Relaxed structures from a DFT study of interstitial Cu in LiNbO3 (R3c)

They can include metastable forms and reference structures, such as a clean host or a free molecule. Learned potentials proposed many of the starting structures, and made any amorphous part.

A periodic cell (CuLi16Nb16O48, charge +3, atomic moments summing to 1.8 μB), relaxed in r2SCAN with forces of up to 0.52 eV/Å left:
81
Lattice="-5.1376 -8.8986 0 -10.2753 0 0 -5.1376 -2.9662 -9.2559" pbc="T T T"
Li -12.818 -7.372 -9.253
Nb -17.907 -10.356 -8.602
Nb -12.897 -10.327 -8.608
Nb -15.437 -6.014 -8.607
Nb -10.272 -5.931 -8.442
O -14.54 -10.577 -7.676
O -9.4 -10.474 -7.71
O -17.288 -8.817 -7.676
O -14.408 -7.309 -7.671
O -14.651 -4.418 -7.718
O -6.775 -2.901 -7.713
O -12.169 -8.891 -7.642
O -9.259 -7.29 -7.61
O -11.958 -6.142 -7.613
O -6.77 -6.088 -7.641
O -9.611 -4.377 -7.607
O -11.895 -2.816 -7.64
Li -10.281 -8.828 -6.966
Li -12.779 -4.483 -6.971
Li -7.761 -4.483 -6.951
Li -15.409 -8.901 -6.911
Nb -5.134 -2.967 -6.695
Nb -7.67 -7.454 -6.226
Nb -12.898 -7.43 -6.224
Nb -10.263 -2.912 -6.226
O -13.853 -8.809 -5.354
O -11.167 -7.663 -5.359
O -8.33 -5.837 -5.361
O -11.331 -4.301 -5.364
O -10.91 -10.444 -5.301
O -16.118 -10.302 -5.349
O -8.673 -8.767 -5.315
O -16.281 -7.593 -5.344
O -13.535 -5.91 -5.31
O -6.05 -4.221 -5.303
O -13.865 -3.133 -5.307
O -8.626 -3.132 -5.312
Li -10.274 -5.935 -4.757
Li -15.412 -5.939 -4.65
Li -17.979 -10.372 -4.646
Li -12.854 -10.385 -4.644
Cu -5.142 -2.968 -4.064
Nb -12.766 -4.459 -3.953
Nb -15.411 -8.899 -3.905
Nb -10.303 -8.826 -3.947
Nb -7.759 -4.511 -3.944
O -4.307 -4.486 -3.075
O -6.868 -2.933 -3.072
O -4.247 -1.488 -3.073
O -11.933 -9.077 -3.031
O -6.823 -9.117 -3.039
O -9.572 -7.352 -3.027
O -14.754 -7.339 -3.035
O -11.864 -5.83 -3.022
O -6.735 -5.799 -3.024
O -9.405 -4.609 -3.032
O -12.169 -2.932 -3.025
O -9.253 -1.356 -3.034
Li -7.679 -7.457 -2.345
Li -12.89 -7.421 -2.339
Li -10.26 -2.927 -2.338
Li -5.141 -2.968 -1.81
Nb -10.279 -5.936 -1.632
Nb -5.153 -5.916 -1.604
Nb -7.691 -1.479 -1.599
Nb -2.578 -1.503 -1.601
O -8.407 -8.842 -0.774
O -13.735 -6.106 -0.767
O -8.694 -2.861 -0.772
O -13.504 -8.84 -0.73
O -11.252 -7.302 -0.717
O -6.146 -7.279 -0.734
O -8.611 -6.095 -0.712
O -10.973 -4.406 -0.717
O -5.801 -4.397 -0.661
O -3.574 -2.831 -0.665
O -11.18 -1.682 -0.731
O -6.045 -1.684 -0.659
Li -15.417 -8.901 -0.447
Li -2.623 -4.451 -0.005
Li -5.118 -0.044 -0.004

A periodic cell (CuLi16Nb16O48, charge +2, net moment 1 μB), relaxed in HSE06 with forces of up to 0.11 eV/Å left:
81
Lattice="-5.1376 -8.8986 0 -10.2753 0 0 -5.1376 -2.9662 -9.2559" pbc="T T T"
Cu -17.949 -7.434 -9.209
Nb -17.966 -10.418 -8.599
Nb -12.807 -10.362 -8.551
Li -10.239 -8.883 -8.602
Nb -15.335 -5.888 -8.541
Nb -10.291 -5.889 -8.545
O -17.356 -8.752 -7.81
O -14.439 -10.575 -7.675
O -9.342 -10.475 -7.686
O -12.074 -8.848 -7.676
O -14.365 -7.221 -7.671
O -11.895 -6.115 -7.672
O -6.753 -6.136 -7.707
O -14.732 -4.376 -7.663
O -9.614 -4.393 -7.676
O -6.657 -2.763 -7.679
O -11.83 -2.743 -7.654
O -9.359 -7.296 -7.635
Li -15.387 -8.856 -7.012
Li -7.653 -4.431 -7.011
Li -12.817 -4.428 -6.924
Li -10.258 -8.853 -6.518
Nb -12.808 -7.401 -6.223
Nb -7.693 -7.397 -6.214
Nb -10.236 -2.935 -6.243
Nb -5.108 -2.929 -6.23
O -16.014 -10.319 -5.363
O -13.815 -8.718 -5.372
O -16.331 -7.624 -5.376
O -13.431 -5.877 -5.369
O -8.318 -5.869 -5.383
O -11.244 -4.246 -5.37
O -6.113 -4.242 -5.376
O -13.743 -3.148 -5.377
O -10.859 -10.316 -5.307
O -8.671 -8.709 -5.311
O -11.191 -7.623 -5.301
O -8.605 -3.149 -5.348
Li -15.377 -5.906 -4.811
Li -17.946 -10.37 -4.654
Li -12.795 -10.333 -4.667
Li -10.251 -5.922 -4.659
Nb -7.703 -4.388 -3.958
Nb -15.374 -8.906 -3.94
Nb -12.779 -4.415 -3.943
Nb -10.232 -8.891 -3.839
O -14.73 -7.36 -3.079
O -6.696 -5.759 -3.09
O -9.303 -4.649 -3.059
O -4.183 -4.62 -3.092
O -11.878 -9.09 -2.999
O -6.719 -9.113 -3.028
O -9.59 -7.356 -3.008
O -11.81 -5.723 -3.044
O -12.167 -2.904 -3.049
O -7.046 -2.913 -3.027
O -9.228 -1.289 -3.035
O -4.105 -1.305 -2.975
Li -12.802 -7.379 -2.378
Li -7.674 -7.414 -2.335
Li -10.239 -2.964 -2.327
Li -5.094 -2.953 -2.338
Nb -5.156 -5.889 -1.827
Nb -10.225 -5.92 -1.615
Nb -7.669 -1.473 -1.616
Nb -2.497 -1.469 -1.603
O -10.841 -4.37 -0.754
O -8.27 -8.856 -0.718
O -13.444 -8.829 -0.716
O -11.266 -7.201 -0.733
O -6.076 -7.151 -0.726
O -13.817 -6.074 -0.719
O -8.609 -6.131 -0.71
O -5.707 -4.433 -0.728
O -3.443 -2.878 -0.696
O -8.667 -2.767 -0.719
O -11.151 -1.673 -0.724
O -6.022 -1.704 -0.731
Li -5.14 -8.863 -0.064
Li -10.21 -8.865 -0.048
Li -7.686 -4.436 -0.04

A periodic cell (CuLi16Nb16O48, charge +1), relaxed in HSE06 with forces of up to 0.11 eV/Å left:
81
Lattice="-5.1376 -8.8986 0 -10.2753 0 0 -5.1376 -2.9662 -9.2559" pbc="T T T"
Li -12.883 -7.397 -9.252
Nb -17.944 -10.357 -8.77
Nb -12.884 -10.368 -8.546
Nb -15.424 -5.92 -8.517
Nb -10.33 -5.889 -8.543
O -9.277 -10.658 -7.669
O -17.427 -8.91 -7.653
O -12.284 -8.806 -7.686
O -9.291 -7.188 -7.658
O -6.798 -6.176 -7.658
O -11.947 -6.123 -7.653
O -9.689 -4.372 -7.659
O -11.883 -2.71 -7.657
O -14.496 -10.567 -7.644
Cu -10.294 -8.945 -7.574
O -14.438 -7.234 -7.649
O -14.805 -4.422 -7.627
O -6.716 -2.761 -7.649
Li -15.433 -8.867 -6.97
Li -12.872 -4.42 -6.974
Li -7.724 -4.449 -6.981
Li -18.02 -10.379 -6.291
Nb -12.863 -7.386 -6.203
Nb -7.739 -7.404 -6.219
Nb -10.302 -2.951 -6.231
Nb -5.184 -2.92 -6.226
O -16.177 -10.334 -5.362
O -13.883 -8.71 -5.352
O -16.376 -7.613 -5.351
O -11.31 -4.251 -5.357
O -6.168 -4.267 -5.352
O -13.772 -3.063 -5.35
O -10.954 -10.364 -5.285
O -8.637 -8.802 -5.305
O -11.259 -7.594 -5.284
O -13.509 -5.856 -5.35
O -8.378 -5.891 -5.347
O -8.68 -3.152 -5.332
Li -10.312 -5.909 -4.651
Li -5.153 -5.914 -4.688
Li -12.883 -10.341 -4.636
Li -2.6 -1.442 -4.2
Nb -15.441 -8.873 -3.922
Nb -10.292 -8.88 -3.922
Nb -12.874 -4.413 -3.919
Nb -7.712 -4.426 -3.94
O -14.811 -7.358 -3.054
O -9.657 -7.358 -3.053
O -4.24 -4.631 -3.063
O -9.297 -1.299 -3.061
O -11.92 -9.116 -3.034
O -6.777 -9.105 -2.988
O -11.873 -5.718 -3.044
O -6.735 -5.743 -3.038
O -9.365 -4.654 -3.042
O -12.249 -2.903 -2.992
O -7.1 -2.926 -3.025
O -4.151 -1.269 -2.976
Li -12.861 -7.398 -2.5
Li -7.736 -7.415 -2.343
Li -10.307 -2.927 -2.325
Li -5.146 -2.933 -2.337
Nb -10.26 -5.868 -1.648
Nb -5.193 -5.897 -1.636
Nb -7.738 -1.489 -1.625
Nb -2.592 -1.465 -1.531
O -13.533 -8.849 -0.767
O -11.282 -7.255 -0.772
O -13.792 -6.105 -0.769
O -8.369 -8.829 -0.682
O -6.156 -7.21 -0.727
O -8.668 -6.132 -0.727
O -10.93 -4.412 -0.723
O -5.799 -4.384 -0.733
O -8.745 -2.781 -0.73
O -3.601 -2.774 -0.686
O -11.233 -1.676 -0.675
O -6.117 -1.677 -0.706
Li -10.283 -8.89 -0.027
Li -5.152 -8.888 -0.002
Li -2.589 -4.4 -0.009

A periodic cell (CuLi16Nb16O48, net moment 1 μB), relaxed in HSE06 with forces of up to 0.10 eV/Å left:
81
Lattice="-5.1376 -8.8986 0 -10.2753 0 0 -5.1376 -2.9662 -9.2559" pbc="T T T"
Nb -12.78 -10.403 -8.61
Li -10.304 -8.887 -8.629
Nb -10.219 -5.965 -8.579
Nb -17.93 -10.332 -8.536
Nb -15.39 -5.899 -8.52
O -14.436 -10.57 -7.655
O -9.353 -10.473 -7.674
O -14.386 -7.221 -7.66
O -11.884 -6.124 -7.667
O -14.736 -4.378 -7.655
O -11.832 -2.775 -7.659
O -6.663 -2.781 -7.66
O -17.291 -8.878 -7.591
O -12.1 -8.857 -7.628
O -9.334 -7.326 -7.596
O -6.725 -6.106 -7.604
O -9.627 -4.423 -7.625
Li -15.343 -8.88 -6.982
Li -12.8 -4.446 -7.011
Li -7.672 -4.438 -6.97
Li -10.22 -8.875 -6.526
Nb -12.763 -7.398 -6.287
Nb -10.202 -2.94 -6.31
Nb -7.68 -7.395 -6.232
Nb -5.107 -2.929 -6.236
O -13.423 -5.866 -5.374
O -8.317 -5.869 -5.363
O -6.098 -4.241 -5.353
O -13.745 -3.131 -5.375
O -16.009 -10.33 -5.346
O -10.865 -10.315 -5.31
O -13.818 -8.672 -5.348
O -8.677 -8.693 -5.288
O -16.335 -7.604 -5.338
O -11.18 -7.61 -5.296
O -11.235 -4.208 -5.317
O -8.59 -3.157 -5.349
Li -15.353 -5.916 -4.853
Li -17.942 -10.361 -4.682
Li -10.227 -5.9 -4.67
Li -12.791 -10.328 -4.644
Nb -15.356 -8.945 -3.996
Nb -12.756 -4.449 -4.009
Nb -7.702 -4.389 -3.948
Nb -10.243 -8.87 -3.845
O -6.712 -5.759 -3.058
O -4.191 -4.625 -3.089
O -11.888 -9.089 -3.002
O -6.733 -9.095 -3.022
O -14.76 -7.394 -3.026
O -9.594 -7.346 -2.984
O -11.82 -5.74 -3.037
O -9.316 -4.644 -3.048
O -12.214 -2.909 -3.005
O -7.035 -2.926 -3.024
O -9.227 -1.312 -3.046
O -4.122 -1.286 -2.998
Li -12.824 -7.419 -2.32
Li -7.658 -7.416 -2.347
Li -10.233 -2.958 -2.339
Li -5.086 -2.925 -2.326
Nb -5.099 -5.9 -1.876
Nb -2.459 -1.439 -1.666
Nb -10.234 -5.913 -1.601
Nb -7.692 -1.466 -1.573
O -13.46 -8.856 -0.695
O -8.285 -8.808 -0.721
O -11.266 -7.211 -0.711
O -6.115 -7.125 -0.673
O -13.822 -6.182 -0.719
O -8.635 -6.087 -0.687
O -10.849 -4.359 -0.744
O -5.69 -4.435 -0.675
O -8.682 -2.788 -0.714
O -3.58 -2.68 -0.695
O -11.156 -1.663 -0.701
O -6.064 -1.689 -0.699
Cu -12.863 -4.42 -0.646
Li -10.219 -8.905 -0.065
Li -15.375 -8.842 -0.051
Li -7.654 -4.411 -0.055

A periodic cell (CuLi16Nb16O48, net moment 1 μB), relaxed in HSE06 with forces of up to 0.15 eV/Å left:
81
Lattice="-5.1376 -8.8986 0 -10.2753 0 0 -5.1376 -2.9662 -9.2559" pbc="T T T"
Li -10.281 -11.845 -9.254
Nb -17.918 -10.333 -8.8
Nb -12.909 -10.368 -8.561
Nb -15.43 -5.921 -8.514
Nb -10.328 -5.888 -8.539
O -9.232 -10.644 -7.68
O -17.409 -8.895 -7.653
O -12.292 -8.804 -7.686
O -9.289 -7.198 -7.667
O -6.802 -6.169 -7.651
O -9.674 -4.379 -7.662
O -6.756 -2.77 -7.679
O -11.856 -2.721 -7.674
O -14.518 -10.561 -7.642
Cu -10.301 -8.964 -7.57
O -14.444 -7.232 -7.647
O -11.946 -6.12 -7.646
O -14.809 -4.416 -7.627
Li -15.434 -8.868 -6.974
Li -12.88 -4.394 -6.953
Li -7.716 -4.445 -6.965
Li -18.03 -10.417 -6.293
Nb -5.199 -2.868 -6.291
Nb -12.859 -7.39 -6.201
Nb -7.747 -7.419 -6.218
Nb -10.313 -2.952 -6.232
O -16.177 -10.332 -5.358
O -11.286 -4.27 -5.363
O -10.969 -10.352 -5.264
O -8.635 -8.82 -5.311
O -13.886 -8.715 -5.349
O -16.376 -7.614 -5.348
O -11.26 -7.594 -5.285
O -13.516 -5.868 -5.346
O -8.395 -5.918 -5.343
O -6.21 -4.309 -5.291
O -13.678 -3.081 -5.316
O -8.686 -3.149 -5.329
Li -5.158 -5.905 -4.674
Li -12.883 -10.347 -4.633
Li -10.318 -5.898 -4.626
Li -2.606 -1.477 -4.207
Nb -7.634 -4.418 -3.999
Nb -15.445 -8.875 -3.922
Nb -10.297 -8.897 -3.923
Nb -12.91 -4.362 -3.948
O -14.802 -7.366 -3.052
O -9.659 -7.378 -3.058
O -11.861 -5.698 -3.068
O -4.247 -4.633 -3.05
O -9.305 -1.3 -3.056
O -11.927 -9.109 -3.028
O -6.785 -9.102 -2.99
O -6.729 -5.771 -3.009
O -9.355 -4.674 -3.044
O -12.238 -2.893 -2.966
O -7.107 -2.915 -3.016
O -4.153 -1.282 -2.972
Li -12.839 -7.364 -2.504
Li -7.754 -7.402 -2.337
Li -10.291 -2.948 -2.341
Li -5.154 -2.935 -2.336
Nb -10.255 -5.814 -1.708
Nb -5.22 -5.902 -1.639
Nb -7.74 -1.495 -1.625
Nb -2.586 -1.47 -1.532
O -13.527 -8.852 -0.766
O -11.275 -7.242 -0.802
O -13.796 -6.105 -0.774
O -8.382 -8.827 -0.697
O -6.15 -7.222 -0.717
O -8.676 -6.136 -0.737
O -10.935 -4.388 -0.721
O -5.803 -4.385 -0.725
O -8.747 -2.779 -0.722
O -3.602 -2.774 -0.685
O -11.232 -1.662 -0.662
O -6.115 -1.681 -0.706
Li -10.301 -8.867 -0.028
Li -7.756 -4.446 -0.007
Li -2.588 -4.402 -0.015

A periodic cell (CuLi16Nb16O48, charge +4, net moment 1 μB), relaxed in DD-RSH-CAM with forces of up to 0.13 eV/Å left:
81
Lattice="-5.1376 -8.8986 0 -10.2753 0 0 -5.1376 -2.9662 -9.2559" pbc="T T T"
Li -17.938 -7.447 -9.165
Li -12.77 -7.441 -8.814
Nb -17.991 -10.433 -8.535
Nb -12.826 -10.44 -8.463
Nb -15.357 -6.01 -8.538
Nb -10.265 -5.963 -8.521
O -9.318 -10.699 -7.654
O -14.476 -10.644 -7.688
O -17.369 -8.946 -7.65
O -9.251 -7.282 -7.697
O -6.718 -6.277 -7.703
O -14.789 -4.487 -7.661
O -9.658 -4.466 -7.662
O -6.702 -2.856 -7.653
O -12.207 -8.928 -7.605
O -14.342 -7.278 -7.629
O -11.869 -6.245 -7.61
O -11.844 -2.864 -7.645
Li -7.689 -4.582 -7.223
Li -15.39 -8.886 -6.976
Li -10.223 -8.948 -6.967
Li -12.866 -4.564 -7.018
Nb -10.422 -2.96 -6.299
Nb -7.705 -7.483 -6.242
Nb -5.113 -3.035 -6.236
Nb -12.795 -7.472 -6.148
O -8.722 -8.771 -5.367
O -8.341 -5.913 -5.43
O -8.654 -3.117 -5.394
O -16.057 -10.377 -5.337
O -10.86 -10.436 -5.339
O -13.872 -8.725 -5.288
O -16.375 -7.673 -5.342
O -11.201 -7.708 -5.266
O -13.414 -5.931 -5.309
O -6.125 -4.364 -5.335
O -11.264 -4.274 -5.32
O -13.789 -3.287 -5.314
Li -15.323 -6.012 -4.864
Li -10.253 -6.001 -4.726
Li -12.876 -1.52 -4.681
Li -12.831 -10.3 -4.638
Nb -7.839 -4.323 -4.262
Nb -10.218 -9.025 -3.92
Nb -15.412 -8.927 -3.915
Nb -12.847 -4.5 -3.942
O -11.764 -5.803 -3.054
O -9.221 -4.77 -3.063
O -4.104 -1.415 -3.054
O -11.861 -9.25 -3.04
O -6.823 -9.052 -2.986
O -9.484 -7.539 -2.966
O -14.862 -7.383 -3.034
O -6.883 -5.995 -2.997
O -4.18 -4.776 -3.003
O -7.125 -3.108 -3.018
O -12.206 -2.974 -3.037
O -9.289 -1.302 -3.019
Li -12.819 -7.552 -2.379
Li -10.224 -3.012 -2.365
Li -5.18 -3.013 -2.386
Cu -7.72 -7.565 -2.076
Nb -10.358 -6.005 -1.659
Li -7.812 -4.403 -1.656
Nb -5.034 -5.962 -1.59
Nb -2.528 -1.665 -1.629
Nb -7.677 -1.52 -1.598
O -8.527 -6.241 -0.881
O -8.287 -8.884 -0.802
O -6.204 -7.328 -0.822
O -5.884 -4.527 -0.783
O -13.441 -8.925 -0.723
O -11.28 -7.296 -0.733
O -13.778 -6.206 -0.658
O -10.813 -4.522 -0.72
O -8.648 -2.911 -0.749
O -3.575 -2.84 -0.706
O -11.206 -1.819 -0.729
O -6.072 -1.791 -0.721
Li -10.277 -0.105 -0.072
Li -5.106 -0.065 -0.124

A periodic cell (CuLi16Nb16O48, charge +3, net moment 2 μB), relaxed in DD-RSH-CAM with forces of up to 0.16 eV/Å left:
81
Lattice="-5.1376 -8.8986 0 -10.2753 0 0 -5.1376 -2.9662 -9.2559" pbc="T T T"
Nb -17.944 -10.314 -8.771
Nb -15.404 -5.916 -8.58
Nb -10.356 -5.917 -8.552
Nb -12.851 -10.386 -8.54
O -17.424 -8.877 -7.675
O -14.405 -7.228 -7.668
O -11.961 -6.156 -7.686
O -6.795 -6.179 -7.682
O -9.743 -4.405 -7.658
O -6.692 -2.766 -7.678
O -14.454 -10.585 -7.64
O -9.347 -10.439 -7.61
O -12.079 -8.885 -7.626
O -9.423 -7.321 -7.617
O -14.809 -4.393 -7.647
O -11.924 -2.665 -7.643
Li -15.442 -8.912 -7.002
Li -12.812 -4.418 -7.009
Li -7.771 -4.389 -6.995
Cu -10.281 -8.897 -6.752
Li -18.004 -10.344 -6.289
Nb -12.945 -7.388 -6.251
Nb -7.67 -7.312 -6.288
Nb -5.131 -3.015 -6.273
Nb -10.313 -2.954 -6.231
O -10.89 -10.252 -5.461
O -8.78 -8.765 -5.479
O -11.185 -7.695 -5.453
O -16.167 -10.341 -5.361
O -13.907 -8.694 -5.368
O -8.343 -5.868 -5.369
O -11.33 -4.238 -5.363
O -13.778 -3.079 -5.359
O -16.429 -7.642 -5.336
O -13.461 -5.9 -5.336
O -6.157 -4.197 -5.331
O -8.703 -3.175 -5.341
Li -12.878 -10.348 -4.71
Li -10.3 -5.917 -4.721
Li -5.15 -5.918 -4.589
Li -2.58 -1.52 -4.194
Nb -15.462 -8.9 -3.904
Nb -12.847 -4.43 -3.897
Nb -7.732 -4.407 -3.919
Nb -10.292 -8.884 -3.849
O -14.86 -7.373 -3.065
O -6.728 -5.704 -3.05
O -4.213 -4.671 -3.077
O -11.925 -9.101 -3.041
O -6.797 -9.148 -2.996
O -9.655 -7.369 -3.046
O -11.843 -5.719 -3.043
O -9.353 -4.662 -3.024
O -12.267 -2.923 -2.969
O -7.13 -2.898 -3.036
O -9.301 -1.279 -3.04
O -4.155 -1.282 -2.994
Li -12.899 -7.364 -2.502
Li -7.698 -7.415 -2.353
Li -5.163 -2.98 -2.355
Li -10.307 -2.934 -2.385
Nb -10.238 -5.866 -1.627
Nb -5.204 -5.903 -1.632
Nb -7.744 -1.469 -1.615
Nb -2.598 -1.48 -1.509
O -11.29 -7.212 -0.757
O -13.81 -6.127 -0.787
O -5.781 -4.38 -0.753
O -13.521 -8.852 -0.729
O -8.34 -8.846 -0.667
O -6.181 -7.199 -0.746
O -8.673 -6.134 -0.692
O -10.893 -4.402 -0.704
O -8.76 -2.752 -0.71
O -3.603 -2.77 -0.654
O -11.245 -1.702 -0.656
O -6.145 -1.706 -0.701
Li -5.182 -8.843 -0.068
Li -7.7 -4.421 -0.065
Li -2.6 -4.436 -0.09
Li -10.283 -8.892 -0.013

A periodic cell (CuLi16Nb16O48, charge +2, net moment 1 μB), relaxed in DD-RSH-CAM with forces of up to 0.12 eV/Å left:
81
Lattice="-5.1376 -8.8986 0 -10.2753 0 0 -5.1376 -2.9662 -9.2559" pbc="T T T"
Cu -17.956 -7.422 -9.219
Nb -17.964 -10.412 -8.589
Li -10.244 -8.885 -8.595
Nb -12.801 -10.362 -8.548
Nb -15.332 -5.889 -8.542
Nb -10.298 -5.889 -8.547
O -17.374 -8.765 -7.795
O -14.421 -10.594 -7.67
O -9.335 -10.491 -7.691
O -12.092 -8.851 -7.678
O -9.34 -7.279 -7.66
O -14.354 -7.204 -7.67
O -6.742 -6.159 -7.717
O -11.883 -6.131 -7.666
O -14.758 -4.381 -7.657
O -9.64 -4.397 -7.675
O -6.649 -2.749 -7.676
O -11.818 -2.72 -7.647
Li -15.38 -8.857 -7.015
Li -7.653 -4.437 -7.019
Li -12.822 -4.427 -6.927
Li -10.255 -8.849 -6.511
Nb -12.806 -7.403 -6.22
Nb -7.689 -7.401 -6.215
Nb -10.237 -2.935 -6.24
Nb -5.109 -2.925 -6.229
O -15.988 -10.323 -5.359
O -13.819 -8.697 -5.368
O -16.34 -7.638 -5.376
O -13.412 -5.881 -5.368
O -8.292 -5.874 -5.385
O -11.255 -4.227 -5.371
O -6.118 -4.22 -5.374
O -13.757 -3.166 -5.376
O -10.839 -10.313 -5.308
O -8.682 -8.69 -5.314
O -11.197 -7.639 -5.304
O -8.621 -3.17 -5.347
Li -15.375 -5.903 -4.815
Li -17.945 -10.37 -4.662
Li -12.796 -10.333 -4.674
Li -10.249 -5.922 -4.666
Nb -7.707 -4.384 -3.957
Nb -15.374 -8.909 -3.937
Nb -12.775 -4.415 -3.941
Nb -10.233 -8.892 -3.839
O -14.752 -7.365 -3.075
O -6.685 -5.732 -3.089
O -9.29 -4.667 -3.056
O -4.166 -4.638 -3.09
O -11.866 -9.109 -2.996
O -6.709 -9.127 -3.031
O -9.616 -7.359 -3.005
O -11.803 -5.705 -3.045
O -12.192 -2.904 -3.049
O -7.07 -2.914 -3.028
O -9.219 -1.265 -3.03
O -4.097 -1.283 -2.974
Li -12.802 -7.379 -2.382
Li -7.678 -7.41 -2.341
Li -10.243 -2.965 -2.332
Li -5.093 -2.951 -2.349
Nb -5.154 -5.888 -1.821
Nb -10.228 -5.922 -1.613
Nb -7.674 -1.474 -1.615
Nb -2.494 -1.467 -1.603
O -8.249 -8.856 -0.716
O -13.418 -8.836 -0.716
O -11.275 -7.184 -0.735
O -6.08 -7.134 -0.716
O -13.828 -6.082 -0.712
O -8.625 -6.149 -0.708
O -10.834 -4.377 -0.749
O -5.69 -4.434 -0.722
O -8.68 -2.751 -0.716
O -3.453 -2.846 -0.699
O -11.162 -1.688 -0.725
O -6.036 -1.725 -0.732
Li -15.412 -8.865 -0.07
Li -10.208 -8.865 -0.049
Li -7.686 -4.44 -0.048

A periodic cell (CuLi16Nb16O48, charge +1), relaxed in DD-RSH-CAM with forces of up to 0.19 eV/Å left:
81
Lattice="-5.1376 -8.8986 0 -10.2753 0 0 -5.1376 -2.9662 -9.2559" pbc="T T T"
Li -12.883 -7.401 -9.255
Nb -17.945 -10.362 -8.762
Nb -12.891 -10.367 -8.543
Nb -15.422 -5.92 -8.517
Nb -10.326 -5.884 -8.543
O -9.262 -10.681 -7.664
O -12.32 -8.811 -7.684
O -9.265 -7.146 -7.661
O -6.779 -6.193 -7.655
O -9.711 -4.365 -7.662
O -14.492 -10.587 -7.644
O -17.45 -8.916 -7.641
O -14.43 -7.213 -7.649
O -11.929 -6.144 -7.649
O -14.828 -4.426 -7.627
O -11.878 -2.699 -7.649
O -6.707 -2.734 -7.648
Cu -10.286 -8.924 -7.533
Li -15.428 -8.865 -6.975
Li -12.878 -4.428 -6.98
Li -7.722 -4.45 -6.985
Li -18.022 -10.383 -6.283
Nb -12.864 -7.389 -6.205
Nb -7.735 -7.405 -6.219
Nb -10.308 -2.952 -6.226
Nb -5.181 -2.92 -6.227
O -16.16 -10.336 -5.364
O -16.382 -7.627 -5.351
O -11.319 -4.238 -5.354
O -6.177 -4.247 -5.352
O -13.783 -3.08 -5.353
O -10.934 -10.365 -5.291
O -8.642 -8.784 -5.314
O -13.893 -8.69 -5.348
O -11.27 -7.611 -5.291
O -13.489 -5.859 -5.349
O -8.352 -5.9 -5.339
O -8.696 -3.172 -5.331
Li -10.312 -5.915 -4.658
Li -5.15 -5.912 -4.692
Li -12.883 -10.343 -4.646
Li -2.601 -1.439 -4.196
Nb -15.442 -8.874 -3.922
Nb -10.292 -8.882 -3.929
Nb -12.872 -4.41 -3.92
Nb -7.714 -4.426 -3.938
O -14.83 -7.363 -3.05
O -9.683 -7.366 -3.053
O -4.223 -4.649 -3.059
O -9.29 -1.278 -3.062
O -11.906 -9.132 -3.038
O -6.771 -9.12 -2.992
O -11.868 -5.701 -3.047
O -6.725 -5.721 -3.035
O -9.351 -4.675 -3.044
O -12.269 -2.901 -2.996
O -7.121 -2.928 -3.027
O -4.141 -1.252 -2.983
Li -12.86 -7.399 -2.506
Li -7.739 -7.413 -2.35
Li -10.307 -2.926 -2.334
Li -5.143 -2.933 -2.346
Nb -10.263 -5.864 -1.648
Nb -5.197 -5.898 -1.627
Nb -7.739 -1.495 -1.627
Nb -2.589 -1.466 -1.532
O -13.507 -8.857 -0.767
O -11.291 -7.231 -0.775
O -13.817 -6.126 -0.753
O -8.349 -8.831 -0.683
O -6.165 -7.186 -0.717
O -8.687 -6.152 -0.729
O -10.913 -4.411 -0.724
O -5.771 -4.389 -0.722
O -8.752 -2.763 -0.73
O -3.609 -2.75 -0.69
O -11.245 -1.693 -0.674
O -6.127 -1.693 -0.712
Li -10.284 -8.887 -0.039
Li -5.149 -8.887 -0.006
Li -2.592 -4.396 -0.012

A periodic cell (CuLi16Nb16O48, net moment 1 μB), relaxed in DD-RSH-CAM with forces of up to 0.17 eV/Å left:
81
Lattice="-5.1376 -8.8986 0 -10.2753 0 0 -5.1376 -2.9662 -9.2559" pbc="T T T"
Nb -12.771 -10.405 -8.606
Li -10.305 -8.886 -8.626
Nb -10.226 -5.966 -8.582
Nb -17.935 -10.333 -8.536
Nb -15.388 -5.9 -8.521
O -14.423 -10.588 -7.654
O -9.341 -10.488 -7.672
O -14.379 -7.2 -7.655
O -11.878 -6.136 -7.662
O -14.755 -4.378 -7.655
O -11.827 -2.753 -7.658
O -6.653 -2.767 -7.655
O -17.312 -8.877 -7.601
O -12.12 -8.857 -7.629
O -9.325 -7.303 -7.607
O -6.711 -6.122 -7.608
O -9.655 -4.424 -7.623
Li -15.343 -8.882 -6.99
Li -12.802 -4.444 -7.016
Li -7.675 -4.443 -6.98
Li -10.219 -8.869 -6.523
Nb -12.762 -7.4 -6.286
Nb -10.2 -2.94 -6.312
Nb -7.681 -7.396 -6.24
Nb -5.109 -2.928 -6.235
O -15.991 -10.333 -5.352
O -13.404 -5.87 -5.37
O -8.294 -5.875 -5.363
O -6.103 -4.225 -5.354
O -8.606 -3.18 -5.351
O -13.762 -3.148 -5.367
O -10.845 -10.313 -5.313
O -8.689 -8.674 -5.296
O -13.827 -8.649 -5.344
O -16.351 -7.62 -5.34
O -11.186 -7.627 -5.301
O -11.243 -4.185 -5.317
Li -15.352 -5.919 -4.858
Li -17.942 -10.361 -4.687
Li -12.792 -10.329 -4.654
Li -10.224 -5.899 -4.679
Nb -15.355 -8.952 -3.997
Nb -12.754 -4.449 -4.004
Nb -7.702 -4.385 -3.948
Nb -10.245 -8.871 -3.845
O -6.707 -5.736 -3.057
O -9.298 -4.662 -3.051
O -4.167 -4.65 -3.076
O -11.877 -9.102 -3.002
O -6.724 -9.115 -3.029
O -14.792 -7.411 -3.022
O -9.614 -7.349 -2.987
O -11.809 -5.714 -3.029
O -12.241 -2.914 -2.989
O -7.053 -2.926 -3.027
O -9.218 -1.295 -3.048
O -4.117 -1.263 -2.998
Li -7.655 -7.418 -2.354
Li -12.828 -7.419 -2.325
Li -10.231 -2.961 -2.342
Li -5.082 -2.923 -2.326
Nb -5.098 -5.902 -1.875
Nb -2.463 -1.437 -1.664
Nb -10.226 -5.913 -1.6
Nb -7.692 -1.464 -1.575
O -13.439 -8.861 -0.697
O -8.265 -8.806 -0.723
O -11.276 -7.183 -0.709
O -6.128 -7.111 -0.654
O -13.842 -6.211 -0.715
O -8.642 -6.108 -0.687
O -10.806 -4.359 -0.744
O -5.671 -4.434 -0.66
O -8.685 -2.763 -0.71
O -3.595 -2.648 -0.697
O -11.174 -1.685 -0.696
O -6.079 -1.702 -0.7
Cu -12.854 -4.419 -0.615
Li -10.219 -8.904 -0.067
Li -15.371 -8.846 -0.058
Li -7.656 -4.411 -0.059
